Calculated properties

Compound, Symmetry, Case, Functional, Remark, Result, lab value
Bi2Sc3Te, P63/mmc, -, r2SCAN+rVV10, -, magnetization M 0.00 Bohr magnetons per atom, -
Co5Ga2Mn, I4/mmm, -, "r2SCAN, with independent particles", -, "extinction coefficient κ of the film at a wavelength of 193 nm 2.01; n (film, λ = 193 nm) 1.94", -
Li4O6TeZn, C2, -, "at 0 K, r2SCAN", -, largest clamped electro-optic coefficient 0.47 pm/V; maximum clamped n³r/ε (ε along the applied field) 0.21 pm/V; n³r^S in the optimum orientation 3.0 pm/V, -
Ca2MnO5Ti, Ima2, -, "r2SCAN+U, by a search for non-collinear orders", -, net magnetic moment (non-collinear calculation) 0.00 μB per formula unit, -
ordered Mg0.5Cd0.5BeSe2, I-42m, -, HSE06, -, calculated minimum direct energy gap 3.21 eV, -
Cu2O4Sr, I41/a, temperature: 300, "Boltzmann equation in PET-MAD, on a structure that the potential relaxed and DFT didn't", -, "ratio of coherences' conductivity κC to total lattice thermal conductivity at 300 K (Boltzmann equation, machine-learned force field) 2.59 %; four-phonon scattering fraction for heat-carrying phonons at 300 K (BTE, MLIP) 4.2 %; phonon mean free path at 50% cumulative lattice thermal conductivity at 300 K (BTE, machine-learning potential) 61.9 nm; a-axis lattice thermal conductivity at 300 K (BTE, machine-learned potential) 12.47 W/m·K; κph,b (300 K, MLIP + BTE) 12.47 W/m·K; MLIP-based BTE lattice thermal conductivity along c at 300 K 12.43 W/m·K", -
OSc2Se2, C2/m, -, r2SCAN, -, average volume per atom 20.3 A^3/atom, -
Ni3Si5Y2, Ibam, -, "phonons alone in r2SCAN, at 300 K", -, "electronic mean free path ℓ at T = 300 K from r²SCAN, with any spin–orbit coupling correction included 11.1 nm; intrinsic (phonon-limited) resistivity ρe-ph at T = 300 K (r²SCAN plus SOC correction, if any) 23.16 μΩ cm", -
Cu2O2Pb, C2/c, (111) face, r2SCAN, -, ionization energy 4.41 eV, -
AgCuZnSnSe4, I-4, -, HSE06, -, calculated electronic band gap 0.79 eV, "AgCuZnSnSe4 (alloy, I-4): band gap = 1.12 eV (film)"
Ge2NiPt, P21/m, -, r2SCAN, -, magnetization M 0.00 Bohr magnetons per atom, -
CV2, P-3m1, -, r2SCAN+D4, -, calculated electronic band gap 0.00 eV, "VC0.5 (alloy, orthorhombic, Pbcn): band gap = 0 eV (a metal, no gap)"
GeSiZr, C2/c, -, r2SCAN, -, bulk modulus 127 GPa, -
SiTiY, P4/nmm, -, r2SCAN, -, second-highest principal plasma energy divided by the highest 1; solar absorptance αs (flat surface) 52 %; luminous transmittance in daylight (10 nm film) 25 %; −ε′/ε″ (633 nm) 0.00; reflectance at 633 nm 48 %; polarised reflectance contrast ΔR at 633 nm 8 points, -
La2O5Zr, Pnma, -, Boltzmann equation in r2SCAN, -, "coherence fraction κC/(κP + κC) at 300 K from r2SCAN BTE calculations 27.56 %; mean relative phonon linewidth at 300 K (BTE, r2SCAN) 6.85 %; average κL (r2SCAN, 300 K) 1.94 W/m·K", -
O12Y4Zr3, P-1, -, r2SCAN+rVV10, -, bulk modulus 172 GPa, -
AgBa6Pt, C2, -, r2SCAN, the magnetic order is undecided, largest local moment 0.01 μ_B; spontaneous magnetization 0.02 T; magnitude of the spin polarization at the Fermi level 25 %, -
BeO2Zn, I-42d, -, Boltzmann equation in r2SCAN, -, "coherence fraction κC/(κP + κC) at 300 K from r2SCAN BTE calculations 1.14 %; highest-to-lowest directional ratio of lattice thermal conductivity κl at 300 K obtained by solving the BTE with r2SCAN force constants 1.20; lattice contribution to the thermal conductivity along the least conducting axis at 300 K, calculated by solving the BTE with the r²SCAN functional 23.44 W/m·K; average frequency-normalised phonon broadening at 300 K at the r2SCAN level 0.9 %; average κL (r2SCAN, 300 K) 26.59 W/m·K", -
BaIO6Tl, P312, -, r2SCAN, -, "r2SCAN-BTE phonon thermal conductivity at 300 K, maximised over all directions 2.32 W/m·K", -
Al2LaPd2, P4/nmm, (111) face, r2SCAN, -, electron work function 3.66 eV, -
Ba4Mo3O10, I4/mmm, -, r2SCAN+U, -, bulk modulus 140 GPa, -
monoclinic Gd2MoO6, -, -, r2SCAN+U+rVV10, the magnetic order is undecided, largest local moment 6.84 μ_B; spontaneous magnetization 0.00 T; FM stabilisation energy against the most favourable competing order -2 meV per magnetic atom, -
GdIn7Pt2, I4/mmm, -, r2SCAN, -, magnetization M 0.00 Bohr magnetons per atom, -
Na2O4SnZn, P2/m, -, r2SCAN+rVV10, -, bulk modulus 115 GPa, -
AgCrSe2, R3m, -, HSE06, -, calculated minimum direct energy gap 1.93 eV, "AgCrSe2 (R3m): smallest direct gap = 0.84 eV (film, 100 nm, optical absorption edge)"
Ba3In2O6, I4/mmm, -, HSE06, -, calculated minimum direct energy gap 2.84 eV; bandgap calculated with spin–orbit coupling (SOC) 2.10 eV, "band gap = 2.8 eV (tetragonal, powder)"
Hf2Lu2O7, C2/m, -, r2SCAN0, -, average volume per atom 15.5 A^3/atom, -
Ag4BaGa2, Cmmm, -, r2SCAN, -, magnetization M 0.00 Bohr magnetons per atom, -
Hf5Sn4, P63/mcm, -, "r2SCAN, for the best-conducting or the mean polarisation", above a zero of ε1 at 1.39 eV that is too damped to count, first plasmon energy Ep (best-conducting or mean polarisation) 16.63 eV, -
AuLaSn, P63mc, -, r2SCAN+rVV10, -, formation enthalpy -0.96 eV/atom, -
CsO2Sm, P63/mmc, -, "a model fitted to full electron-phonon transport (PBEsol, on bands fitted to HSE06's)", -, optimal orientation-averaged n-type S²σ from a model fitted to full e-ph matrix elements 5.4 μW/(cm K²), -
Be2Te3Zn, Cc, -, Boltzmann equation in r2SCAN, -, "proportion of the phonon thermal conductivity due to interband tunnelling at 300 K in r2SCAN 0.58 %; highest-to-lowest directional ratio of lattice thermal conductivity κl at 300 K obtained by solving the BTE with r2SCAN force constants 1.16; lattice contribution to the thermal conductivity along the least conducting axis at 300 K, calculated by solving the BTE with the r²SCAN functional 16.06 W/m·K; average frequency-normalised phonon broadening at 300 K at the r2SCAN level 0.5 %; mean κ_lat at T = 300 K obtained by solving the phonon Boltzmann equation with r2SCAN force constants 17.47 W/m·K", -